Simulation summary

Task: estimate the PBEsol result for RuFe3Si4 in No. 146 (-1% biaxial strain in the (0001) plane).
Answer: volume 11 Å³ per atom

Q: What does PBE give for Nb7Co6B2C6 in No. 175?
A: The total magnetic moment per atom is 0.0 μ_B/atom.

Q: What does PBE+D3(BJ) give for In4AlGaSe3S3 in No. 8 (+2% biaxial strain in the (001) plane)?
A: The calculated direct band gap is 1.135 eV.

Task: estimate the PBE+D3(BJ) result for Mg2CuHgO4 in No. 160.
Answer: total magnetic moment per atom 0.1 μ_B/atom

Task: estimate the PBEsol result for HfZn2Ga in No. 123.
Answer: cell parameter a 3.936 angstrom, c lattice constant 4.059 angstrom, ρ_calc 10.01 g/cm3 and mean NN distance 2.783 angstrom

Q: What does SCAN give for antiperovskite Sc3InN in No. 221?
A: The calculated energy band gap is 0.0 eV.

Task: estimate the PBE result for V2FeZn3 in No. 194.
Answer: volume 14 Å³ per atom

Task: estimate the PBEsol result for CdSnO3 in R32.
Answer: volume 13 Å³ per atom

Q: What does r2SCAN give for CuGaW2O8 in No. 15?
A: The volume is 11 Å³ per atom.

Q: What does r²SCAN+D3(BJ)-ATM give for VPt3SSe7 in No. 156?
A: The DOS within ~0.4 eV of EF is 0.337 states/eV per atom, the spin polarization near the Fermi level is 59.68 % and the largest atomic spin magnetic moment is 1.610 μB.

Task: estimate the HSE06 result for InGaAlP3 in P3m1 (on the lattice of InGaAlAs3).
Answer: calculated energy band gap 1.0 eV

Q: What does LDA give for Mg3S2Se in P3m1?
A: The calculated energy band gap is 2.5 eV.

Q: What does PBEsol give for zinc-blende InAs in F-43m (+2.25% shear strain between [001] and [110]) (remark: without LO-TO splitting)?
A: The highest-frequency Γ mode without LO–TO splitting is 210 1/cm.
When unstrained InAs (F-43m) is measured, the highest zone-centre phonon is 215 cm⁻¹ (polycrystal, far-infrared reflectivity).

Q: What does PBE give for Ga2AlP2Sb in No. 8?
A: The directional harmonic mean hole mass ⟨1/mh*⟩⁻¹ is 0.287 m₀.

Task: estimate the r2SCAN result for HfNbC2 in No. 123 (+4.5% biaxial strain in the (001) plane).
Answer: volume 13 Å³ per atom

Task: estimate the PBEsol result for CoPd2Fe in No. 10.
Answer: volume 13 Å³ per atom

Task: estimate the HSE06 result for MgCd2ZnSe4 in R3m (on the lattice of MgCd2ZnS4).
Answer: calculated direct band gap 2.341 eV

Task: estimate the PBE+U result for BaPbFe4O8 in Imm2.
Answer: heat of formation -1.9 eV per atom

Task: estimate the PET-OMAD-S (machine-learned potential) result for ZrTaGe2 in No. 47.
Answer: lowest optical-branch frequency at the BZ center (negative for an imaginary mode) -36.15 1/cm

Task: estimate the PET-OMat-S (machine-learned potential) result for Nb2AlC MAX phase.
Answer: Voigt–Reuss–Hill shear modulus 98.68 GPa, modulus of elasticity (Hill average) 245.9 GPa, elastic tensor component C11 279.0 GPa, elastic tensor component C12 73.18 GPa, elastic tensor component C13 122.8 GPa and elastic tensor component C33 256.5 GPa
When it is measured, the shear modulus is 117 GPa (polycrystal, ultrasonic speeds of sound) and the Young's modulus is 286 GPa (polycrystal, ultrasonic speeds of sound).

Q: What does PBEsol give for skutterudite IrSb3?
A: The volume is 25 Å³ per atom.
Experiment gives it a volume of 24.76 Å³/atom (diffraction).

Task: estimate the PBE result for a sheet of GeSb2Te4 (+1% biaxial strain in its plane).
Answer: calculated energy band gap 0.2 eV

Q: What does revPBE+D3 give for Zn2Cd4SeTe5 in Pmm2 (+0.8% biaxial strain in the (010) plane)?
A: The calculated direct band gap is 0.688 eV.

Q: What does MS2 give for ordered CrSe0.5Te0.5 in No. 99?
A: The DOS within ~0.2 eV of EF is 0.431 states/eV per atom, the Fermi-surface average of vF is 2.970 10⁵ m/s, the spin polarization near the Fermi level is 29.69 % and the largest atomic spin magnetic moment is 0.267 μB.